First-principles data

1. monoclinic PtNbS$_{3}$Se (Pm): r²SCAN+D3(BJ) V/N 19 Å³ per atom
2. monoclinic Bi$_{3}$Co$_{2}$MnS$_{6}$ (C2/m): HISS (remark: doubtful) V/N 20 Å³ per atom
3. tetragonal CaCs$_{2}$F$_{4}$ (I4/mmm): r²SCAN+SOC V/N 21 Å³ per atom
4. YLuLa6O2 (Pmma): MACE-MPA-0 (machine-learned potential) V/N 28 Å³ per atom
5. SrCaSe3S (Aem2): mBEEF V/N 26 Å³ per atom
6. Cs3RbCd2Sn2Te8 (P222): HSE06 V/N 40 Å³ per atom
7. tetragonal ZnCuPt$_{2}$ (I4/mmm): PET-MAD-S 1.6 (machine-learned potential) V/N 14 Å³ per atom
8. tetragonal ZnRhMg (I4/mmm): PET-OMat-S (machine-learned potential) V/N 16 Å³ per atom
9. trigonal Cd$_{2}$RaSb$_{2}$ (P$\bar{3}$m1): PET-MAD-S 1.6 (machine-learned potential) V/N 34 Å³ per atom
10. orthorhombic AlCo$_{3}$Ti$_{2}$ (Cmmm): EAM (force field) V/N 14 Å³ per atom
11. monoclinic GaAgOS (P2$_{1}$/c): MACE-MPA-0 (machine-learned potential) V/N 19 Å³ per atom
12. rhombohedral chromium diboride (R$\bar{3}$m): MACE-MPA-0 (machine-learned potential) V/N 8 Å³ per atom; vs experiment: CrB2 (P6/mmm): volume = 7.82 Å³/atom (diffraction)
13. trigonal Hg$_{2}$K$_{2}$AsSb (P3m1): r²SCAN V/N 32 Å³ per atom
14. monoclinic La$_{4}$MgCaS$_{6}$ (P2/m): r²SCAN V/N 24 Å³ per atom
15. rhombohedral GaInSSe$_{2}$ (R3m): r²SCAN+D3(BJ) V/N 24 Å³ per atom
16. Ba2GaSe (Cmcm): GGA-PBEsol V/N 35 Å³ per atom
17. monoclinic IrCo$_{5}$V$_{2}$Ti$_{4}$ (Cm): PET-OMat-S (machine-learned potential) V/N 13 Å³ per atom
18. Zn3BiI3 (Pm): SevenNet-0 (machine-learned potential) V/N 37 Å³ per atom
19. orthorhombic Ga$_{4}$AlSb$_{3}$Se$_{3}$ (Pmm2): GGA-PBEsol V/N 28 Å³ per atom
20. orthorhombic Zr$_{3}$GeO (Cmcm): SevenNet-0 (machine-learned potential) V/N 17 Å³ per atom
21. La2InGaO6 (C2/m): GGA-PBEsol V/N 13 Å³ per atom
22. tetragonal Al$_{3}$Co$_{3}$NbTa (P4mm): GGA-PBEsol V/N 14 Å³ per atom
23. tetragonal SrB$_{2}$C$_{2}$ (I4/mcm): HSE06 V/N 12 Å³ per atom
24. orthorhombic Cu$_{5}$CoTi$_{6}$ (Cmm2): GGA-PBEsol V/N 14 Å³ per atom
25. beta-CrRbCl$_{3}$: HSE06 (remark: not the ground state) V/N 28 Å³ per atom
26. tetragonal Ge$_{3}$O$_{4}$ (P4$_{2}$/mbc): MACE-MPA-0 (machine-learned potential) V/N 14 Å³ per atom
27. monoclinic Mo$_{2}$Ti$_{3}$C$_{5}$ (C2/m): r²SCAN V/N 10 Å³ per atom
28. tetragonal TiAg$_{4}$Te$_{4}$ (I$\bar{4}$2m): GAM V/N 33 Å³ per atom
29. hexagonal Pd$_{3}$Pt$_{3}$Mo (P6$_{3}$/m): EAM (force field) V/N 15 Å³ per atom
30. triclinic MgSnPb$_{2}$S$_{4}$ (P$\bar{1}$): PET-OMAD-S (machine-learned potential) V/N 23 Å³ per atom
31. Ag2SiS3 (Cmc21): GGA-PBEsol V/N 21 Å³ per atom
32. Na2SnI4 (Cmmm): LDA V/N 35 Å³ per atom